DFT results

formula	space group	system	method	remark	result	experimental value
ordered K0.25Na0.75CN	Fmm2, no. 42	-	DFT (r2SCAN)	-	density 1.690 g/cm³; mean distance to the nearest neighbour 1.638 Å; lattice constant a 7.601 Å; lattice constant b 11.31 Å; lattice constant c 9.698 Å; mean distance from Na to its 8 nearest neighbours 2.737 Å	-
NiYP2	I-4m2, no. 119	-	RPA@r2SCAN	doubtful: it includes the strain energy of another functional's geometry	formation energy -1.1 eV per atom	-
GaYH6	R-3m, no. 166	-1% (0001) biaxial strain	PET-OMAD-S (machine-learned potential)	without LO-TO splitting	highest zone-center phonon frequency 1559 cm⁻¹	-
Al2Ga2N3As	P3m1	-	hybrid DFT (HSE06)	doubtful: it includes the strain energy of another functional's geometry	formation energy -0.5 eV per atom	-
B3PAsSb	P3m1	-	LAK	-	hole mass (harmonic mean over directions) 0.259 m_e	-
ordered Sn0.2Ge0.8	R3m, no. 160	-	CHGNet 0.3.0 (machine-learned potential)	without LO-TO splitting	highest zone-center phonon frequency 204 cm⁻¹	-
AlLiSe2	I-42d, no. 122	-	RS-DDH	-	calculated band gap 4.5 eV	AlLiSe2 (Pna21): band gap 3.6 eV (powder, optical band gap)
HfTiNi6	P-6m2	-	hybrid DFT (HSE06)	-	lowest optical phonon at the zone centre (negative if imaginary) 119.0 cm⁻¹	-